{"formula": "monoclinic AgCu2K3C6", "sg": "C2/m", "xc": "PET-MAD-S 1.6+D3(BJ) (machine-learned potential)", "average volume per atom [Å^3/atom]": 22.3}
{"formula": "orthorhombic ordered Sc0.4In0.6N", "sg": "Imm2", "xc": "PET-OMat-S (machine-learned potential)", "formation energy per atom [eV atom⁻¹]": -0.64}
{"formula": "tetragonal RuV5Si2", "sg": "P-4m2", "case": "using the V5RuGe2 cell parameters", "xc": "optB86b-vdW", "calculated E_gap [eV]": 0.00}
{"formula": "rhombohedral TlScK2I6", "sg": "R3", "xc": "DFT-PBEsol", "Debye temperature derived from elastic moduli [K]": 93.30}
{"formula": "MgZnSSe", "sg": "P63mc", "case": "at 2 GPa", "xc": "DFT-PBEsol", "remark": "without LO-TO splitting", "maximum zone-center phonon frequency (no LO-TO splitting) [cm⁻¹]": 368}
{"formula": "hexagonal molybdenum phosphide", "sg": "P63/mmc", "lab value": "MoP (P-6m2): volume = 14.35 Å³/atom (diffraction)", "xc": "MS1", "average volume per atom [Å^3/atom]": 14.4}
{"formula": "Na2LaBiSeS3", "sg": "Pm", "xc": "DFT (r2SCAN)", "mean bond length at the S site for 6-fold coordination [angstrom]": 2.932, "mean bond length at the Se site for 6-fold coordination [angstrom]": 2.983}
{"formula": "cubic InHgCl", "sg": "F-43m", "xc": "DFT (r2SCAN)", "calculated E_gap [eV]": 0.30}
{"formula": "MgLi2SiTe4", "sg": "I-42m", "xc": "optB88-vdW", "arithmetic mean of the Voigt and Reuss shear moduli [GPa]": 9.55, "polycrystalline Young's modulus (Hill) [GPa]": 25.57, "C11 [GPa]": 38.43, "C12 [GPa]": 23.96, "C13 [GPa]": 20.88}
{"formula": "tetragonal ZnIn", "sg": "I41/amd", "xc": "DFT-PBEsol", "basal-plane ρλ [10⁻¹⁶ Ω m²]": 6.947, "ρλ figure of merit for c-axis transport [10⁻¹⁶ Ω m²]": 5.534}
{"formula": "hexagonal zirconium nitride", "sg": "P-62m", "case": "+2.4% biaxial strain parallel to (0001)", "xc": "DFT-PBEsol", "electronic DOS in a window of about ±0.2 eV centered on the Fermi energy [states/eV per atom]": 0.679, "E_strain [meV per atom]": 20.90, "⟨σ∥⟩ (tension positive) [GPa]": 10.53}
{"formula": "cubic Ni3Nb", "sg": "Pm-3m", "lab value": "Ni3Nb (Pmmn): volume = 12.44 Å³/atom (diffraction)", "xc": "optPBE-vdW", "average volume per atom [Å^3/atom]": 12.6}
{"formula": "tetragonal cadmium gallate", "sg": "P-42m", "case": "+1.2% biaxial strain parallel to (001)", "xc": "GFN1-xTB (tight binding)", "E_strain [meV per atom]": 1.281, "⟨σ∥⟩ (tension positive) [GPa]": 1.140}
{"formula": "tetragonal ordered Rb0.5K0.5LiSe", "sg": "P4mm", "case": "-1.5% biaxial strain parallel to (110)", "xc": "r²SCAN+D3(BJ)", "calculated E_gap [eV]": 3.23}
{"formula": "SnSi7C8", "sg": "F-43m", "xc": "HSE12", "calculated E_gap [eV]": 2.50}
{"formula": "black phosphorus", "lab value": "highest zone-centre phonon = 467 cm⁻¹ (orthorhombic A17 black phosphorus, Raman)", "xc": "DFT (LDA)", "remark": "without LO-TO splitting", "maximum zone-center phonon frequency (no LO-TO splitting) [cm⁻¹]": 464}